DFT results

Task: estimate the PBEsol result for LaN$_{3}$O$_{6}$ (R3m, #160) (-3.6% biaxial strain in the (0001) plane).
Answer: mean atomic volume 12.6 Å³ per atom

Task: estimate the PW91 result for InCu$_{7}$O$_{4}$ (P2/m, #10) (at 4 GPa) (remark: doubtful: it relaxed to a cell whose proportions differ from the given one's by over 8%).
Answer: mean atomic volume 13.3 Å³ per atom

Task: estimate the LDA result for BiSbSe2Te (R3m).
Answer: mean atomic volume 28.2 Å³ per atom

Q: What does PET-OMat-S (machine-learned potential) give for Ag$_{2}$Sn$_{3}$ (P$\bar{3}$m1, #164) (-2% uniaxial strain along [11-20]) (remark: doubtful: it relaxed to a cell whose proportions differ from the given one's by over 8%)?
A: The mean atomic volume is 25.1 Å³ per atom.

Task: estimate the PET-OMAD-S+D3(BJ) (machine-learned potential) result for WMoS$_{4}$ (P$\bar{6}$m2, #187) (+1.5% biaxial strain in the (0001) plane).
Answer: mean atomic volume 16.8 Å³ per atom

Q: What does PBEsol give for HfSi (hafnium monosilicide) (Pm$\bar{3}$m, #221)?
A: The mean atomic volume is 17.3 Å³ per atom.
In the lab, HfSi (Pnma) shows a volume of 16.97 Å³/atom (diffraction).

Q: What does PBE give for Hf3Ti6Os4Co (P63/mmc)?
A: The mean atomic volume is 17.2 Å³ per atom.

Task: estimate the PET-MAD-S 1.6 (machine-learned potential) result for Zn3CdF8 (Pm-3m).
Answer: mean atomic volume 11.0 Å³ per atom

Task: estimate the PBE+D3(BJ) result for ZrPtS$_{4}$ (P2/m, #10) (-3% biaxial strain in the (100) plane).
Answer: mean atomic volume 18.9 Å³ per atom

Task: estimate the PBE+D3(BJ) result for Ta$_{4}$OSe$_{7}$ (P3m1, #156).
Answer: mean atomic volume 19.9 Å³ per atom

Task: estimate the PBE+U result for Cs$_{2}$Mn$_{2}$Pb$_{2}$O$_{7}$ (P$\bar{3}$m1, #164).
Answer: mean atomic volume 21.5 Å³ per atom

Task: estimate the PET-OMAD-S+D3(BJ) (machine-learned potential) result for Zr3S5Se (P3m1).
Answer: mean atomic volume 20.8 Å³ per atom

Q: What does WC give for rhombohedral barium titanium oxide (+1.5% biaxial strain in the (0001) plane)?
A: The mean atomic volume is 13.2 Å³ per atom.
In the lab, unstrained BaTiO3 (R3m) shows a volume of 12.84 Å³/atom (diffraction).

Q: What does PBEsol give for GeSi$_{3}$O$_{8}$ (C2, #5) (+2.4% uniaxial strain along [010])?
A: The mean atomic volume is 15.1 Å³ per atom.

Q: What does PET-MAD-S 1.6 (machine-learned potential) give for AlN (aluminum nitride) (P6$_{3}$/mmc, #194) (+0.75% uniaxial strain along [11-20])?
A: The mean atomic volume is 8.4 Å³ per atom.
Experimentally, unstrained AlN (P63mc) has a volume of 10.43 Å³/atom (diffraction).

Task: estimate the LDA result for LiCa$_{2}$YTi$_{4}$O$_{12}$ (I4/mmm, #139) (at 4 GPa).
Answer: mean atomic volume 10.8 Å³ per atom